Q: What does PET-MAD-S 1.6+D3(BJ) (machine-learned potential) give for LuSc3C2F4 in Cm (remark: doubtful: it relaxed to a cell whose proportions differ from the given one's by over 8%)?
A: The formation enthalpy is -2.74 eV/atom.

Task: estimate the PET-OMat-S+D3(BJ) (machine-learned potential) result for a sheet of Hf2Pt3S7Se3 in Cm (1-layer).
Answer: formation enthalpy -0.73 eV/atom

Task: estimate the r2SCAN result for Ti2GaSi3 in Amm2.
Answer: formation enthalpy -0.53 eV/atom

Q: What does r²SCAN+D3(BJ)+SOC give for Mo2S3Te in P2/m (remark: doubtful: it includes the strain energy of another functional's geometry)?
A: The formation enthalpy is -0.84 eV/atom.

Q: What does LDA give for LaFe2PN in Cmcm (remark: doubtful: it includes the strain energy of another functional's geometry)?
A: The formation enthalpy is -1.08 eV/atom.

Q: What does PET-MAD-S 1.6 (machine-learned potential) give for Ca4TeSF4 in Cmmm?
A: The formation enthalpy is -3.37 eV/atom.

Task: estimate the SevenNet-l3i5 (machine-learned potential) result for Sc2Ge2O7 in Fd-3m.
Answer: formation enthalpy -2.51 eV/atom

Q: What does rev-vdW-DF2 give for TaPtSe2Te2 in Pm?
A: The formation enthalpy is -0.40 eV/atom.

Q: What does vdW-DF2 give for BaSiTe3 in P-1 (remark: doubtful: it includes the strain energy of another functional's geometry)?
A: The formation enthalpy is -0.70 eV/atom.

Task: estimate the WC result for ilmenite-type LiNbO3 (remark: doubtful: it includes the strain energy of another functional's geometry).
Answer: formation enthalpy -2.60 eV/atom
Experiment gives LiNbO3 (rhombohedral, R3c) a formation enthalpy of -1342 kJ/mol (powder, 298 K, oxide melt solution calorimetry with thermochemical cycle).

Q: What does optPBE-vdW give for TiBr2Cl in Ama2?
A: The formation enthalpy is -1.65 eV/atom.

Task: estimate the r²SCAN+D3(BJ) result for WMoSe2Te2 in C2/m.
Answer: formation enthalpy -0.41 eV/atom

Q: What does PBEsol give for Ca3LaPt2Si2 in Pm?
A: The formation enthalpy is -0.80 eV/atom.

Q: What does PBEsol give for Nb5Sn in Cmmm?
A: The formation enthalpy is -0.12 eV/atom.

Task: estimate the PBEsol result for IrCo5 in Cm.
Answer: formation enthalpy 0.02 eV/atom

Task: estimate the BEEF-vdW result for Zr2NiZn3 in P63/mmc (remark: doubtful: it includes the strain energy of another functional's geometry).
Answer: formation enthalpy -0.29 eV/atom

Task: estimate the HSE06 result for Mg4WTe3O16 in C2.
Answer: formation enthalpy -1.88 eV/atom

Q: What does r2SCAN give for Ta3MoRu10Co2 in I4/mmm?
A: The formation enthalpy is -0.12 eV/atom.

Q: What does PBEsol give for SiGe3C4 in Cm?
A: The formation enthalpy is 0.21 eV/atom.

Q: What does PBEsol give for Sc4CNO2 in I4/mmm?
A: The formation enthalpy is -2.35 eV/atom.

Q: What does r2SCAN give for EuRu2As2 in I4/mmm (remark: doubtful: it includes the strain energy of another functional's geometry)?
A: The formation enthalpy is -0.80 eV/atom.

Q: What does MS0 give for Sr2SnO4 in P42/ncm (remark: doubtful: it includes the strain energy of another functional's geometry)?
A: The formation enthalpy is -2.59 eV/atom.

Q: What does rMS-RPBEl give for a sheet of MgSn7O8 in Amm2 (1-layer) (remark: doubtful: it includes the strain energy of another functional's geometry)?
A: The formation enthalpy is -1.24 eV/atom.

Task: estimate the r2SCAN result for Ga5N2P2Sb in R3m.
Answer: formation enthalpy -0.13 eV/atom

Q: What does r2SCAN give for Ta6NbWC4N4 in Fmm2?
A: The formation enthalpy is -0.79 eV/atom.

Task: estimate the PET-OMat-S (machine-learned potential) result for Ta4SeS11 in Pm (remark: doubtful: it includes the strain energy of another functional's geometry).
Answer: formation enthalpy -0.78 eV/atom

Task: estimate the r2SCAN result for Ag3Cu3Pt in Cmcm.
Answer: formation enthalpy -0.03 eV/atom

Task: estimate the PBEsol result for hexagonal Laves phase HfFe2.
Answer: formation enthalpy -0.36 eV/atom

Q: What does PBEsol give for Ga2S3 in Cm?
A: The formation enthalpy is -0.69 eV/atom.
As measured, Ga2S3 (Cc) has a formation enthalpy of -122.8 kcal/mol (298 K).

Task: estimate the PBEsol result for Ti8Cd3Cu in C2/m.
Answer: formation enthalpy -0.07 eV/atom

Task: estimate the SG4 result for RbGeF2Cl in P21/m (remark: doubtful: it includes the strain energy of another functional's geometry).
Answer: formation enthalpy -2.02 eV/atom

Q: What does r2SCAN give for Ta3TiV6W2 in R3m?
A: The formation enthalpy is -0.11 eV/atom.